Task: estimate the r2SCAN+rVV10 result for TlHf2Se4 in Cmcm.
Answer: average volume per atom 28.6 Å3/atom

Q: What does r2SCAN+rVV10 give for orthorhombic mercury monoxide?
A: The average volume per atom is 16.0 Å3/atom.
In experiments on it, the volume is 16.07 Å³/atom (diffraction).